Simulation summary

PBE+D3(BJ) predicts that AgSbBr4 (R-3m) has a density of 5.444 g/cm3, a mean nearest-neighbor separation of 2.873 angstrom, a lattice constant a of 4.208 angstrom, a cell parameter along the c axis of 32.77 angstrom and an avg. NN distance at the Sb site (6 neighbors) of 2.898 angstrom.

PET-MAD-S 1.6+D3(BJ) (machine-learned potential) predicts that BaHfN2 (R3m) (+1.2% biaxial strain in the (0001) plane) has a V/N of 19.7 Å^3/atom.

PBE+D3 predicts that LiHN2O6 (R32) has a V/N of 9.5 Å^3/atom.

MACE-MPA-0 (machine-learned potential) gives a sheet of HfSSe (+3.2% uniaxial strain along a shortest lattice vector) a lowest ω_opt(Γ) (< 0 if imaginary) of 106.1 cm^-1.

PET-OMat-S (machine-learned potential) gives NiCuAl2 (P4/mmm) (+3% uniaxial strain along [001], other dimensions held) (remark: without LO-TO splitting) an ω_max(Γ) of 319 cm^-1.

GGA-PBEsol predicts that wurtzite-derived magnesium germanium nitride has a lattice constant a of 5.499 angstrom, a b lattice parameter of 6.620 angstrom, a cell parameter along the c axis of 5.174 angstrom, a density of 4.407 g/cm3, a mean nearest-neighbor separation of 1.913 angstrom and a shortest Ge–neighbor distance in the first coordination shell of 1.853 angstrom. Experimentally, MgGeN2 (Pna21) has a = 5.494, b = 6.611, c = 5.166 Å (wurtzite-derived orthorhombic, powder, on the paper's own axes) and a density of 4.41 g/cm³ (X-ray density, X-ray powder diffraction).

GGA-PBE gives PbBi2ZrO6 (R32) an electron band mass of 2.82 m0.

HSE06@PBE predicts that cubic antiperovskite Ca3SbN (-2% uniaxial strain along [110]) has a calculated E_gap of 1.22 eV.